Calculated properties

At the rev-vdW-DF2 level, an isolated sheet of GeBi2Te4 [R3m, No. 160] (number of layers: 1) (remark: doubtful) shows an ionization potential of 5.4 eV. At the optB88-vdW level, a sheet of orthorhombic SiP [Cmc21] (2 layers) shows an ionization potential of 5.8 eV. In the lab, the (110) surface of GaP (F-43m) shows an ionisation energy of 6.01 eV ((110) face). According to PBE, the (110) surface of zinc-blende GaP [F-43m] (9.7 Å film) has an ionization potential of 5.3 eV. According to LDA, the (100) surface of rock-salt GeTe [Fm-3m] (18.0 Å film) (remark: doubtful: the cells may differ in a second way, such as a distortion that only some of them made, so their differences needn't come from the stated change) has an ionization potential of 4.5 eV. At the HSE06@PBE level, a ZnSiS3(010) slab [Cc, No. 9] (16.7 Å slab) shows an ionization potential of 6.7 eV. At the LDA level, a MgGeN2(11-20) slab [R3m, No. 160] (4.8 Å slab) shows an ionization potential of 5.3 eV. According to HSE06, a sheet of SnSb2Se2Te2 [R3m] (2 layers) (remark: doubtful: the step to a band edge, which was taken from another method's bands, may not hold here) has an ionization potential of 5.3 eV. At the HSE06@PBE level, the (010) facet of RbTlTe (rubidium thallium telluride) [Pnma, No. 62] (5.1 Å slab) shows an ionization potential of 3.2 eV. At the PBE level, an isolated sheet of LiOH [P4/nmm, No. 129] (5L) shows an ionization potential of 4.8 eV. As measured, GaS (P63/mmc) has an ionisation energy of 6.5 eV (ultraviolet photoemission in ultrahigh vacuum). At the HSE06@PBE level, a sheet of GaS [R-3m] (1 layer) shows an ionization potential of 6.8 eV. According to r2SCAN, the (100) facet of Sr4CuCoN4 (strontium copper cobalt nitride) [C2/m, No. 12] (18.6 Å slab) has an ionization potential of 1.9 eV. According to HSEsol, a sheet of 3R-MoSSe [R3m] (2 layers) (remark: doubtful) has an ionization potential of 6.2 eV.